Computed values

## Sr₂ZrPt₇Ge₃ [I4̄m2, No. 119]
r2SCAN meta-GGA results
shear modulus: 50 GPa
Young's modulus: 133 GPa

## Na₂Sn₄O₉ [P3̄c1, No. 165]
r2SCAN meta-GGA results
formation energy: -1.83 eV per atom

## ZnAlON [P3m1, No. 156], temperature: 300
r2SCAN meta-GGA results
lattice thermal conductivity in its best direction at 300 K by the Boltzmann equation in r2SCAN: 61.74 W/(m K)
mean lattice thermal conductivity with one isotope of each element at 300 K by the Boltzmann equation in r2SCAN: 60.91 W/(m K)
share of the heat-carrying phonons' scattering that is by four-phonon collisions at 300 K by the Boltzmann equation in r2SCAN: 6.2 %
free path beyond which half of the heat is carried at 300 K by the Boltzmann equation in r2SCAN: 162.7 nm
lattice thermal conductivity along a at 300 K by the Boltzmann equation in r2SCAN: 61.74 W/(m K)
lattice thermal conductivity along b at 300 K by the Boltzmann equation in r2SCAN: 61.74 W/(m K)

## Mg2CdO3 [P-3m1]
r2SCAN+rVV10 results
bulk modulus: 161 GPa

## zirconium(IV) selenide (ZrSe₂) [P3̄m1, No. 164]
Boltzmann equation in r2SCAN+rVV10 results
share of the lattice thermal conductivity that is tunnelling between modes at 300 K by the Boltzmann equation in r2SCAN: 1.00 %
ratio of the best direction's lattice thermal conductivity to the worst's at 300 K by the Boltzmann equation in r2SCAN: 4.97
lattice thermal conductivity in its worst direction at 300 K by the Boltzmann equation in r2SCAN: 2.21 W/(m K)
mean width of the phonons, as a share of their frequency, at 300 K by the Boltzmann equation in r2SCAN: 1.80 %
mean lattice thermal conductivity in r2SCAN with dispersion forces at 300 K: 8.06 W/(m K)

## cadmium orthosilicate (Cd₂SiO₄) [Imma, No. 74]
r2SCAN meta-GGA results
bulk modulus: 159 GPa
experimental value: Cd2SiO4 (thenardite structure, Fddd): bulk modulus 119.5 GPa (high-pressure structure refinement)

## Ca2W3O8 [Cm], (20-1) surface
r2SCAN+rVV10 results
remark: perhaps lowered by a distortion
surface energy: 1.43 J/m²

## half-Heusler ScNiSb
r2SCAN meta-GGA results
shear modulus: 74 GPa
Young's modulus: 183 GPa

## (001) I-copper tungsten selenide surface
r2SCAN+rVV10 results
ionization potential: 5.43 eV

## (112) NbRhGe surface [Pnma, No. 62]
r2SCAN meta-GGA results
work function: 4.62 eV

## BiZrO4 [P-1]
r2SCANh results
electronic permittivity: 5.25
lowest optical vibration at Γ: 56 cm⁻¹
highest vibration at Γ, with the longitudinal shift: 749 cm⁻¹

## potassium cuprate(III) (KCuO₂) [Cmcm, No. 63]
r2SCAN+U results
volume: 17.3 Å³ per atom
experimental value: volume 17.33 Å³/atom (diffraction)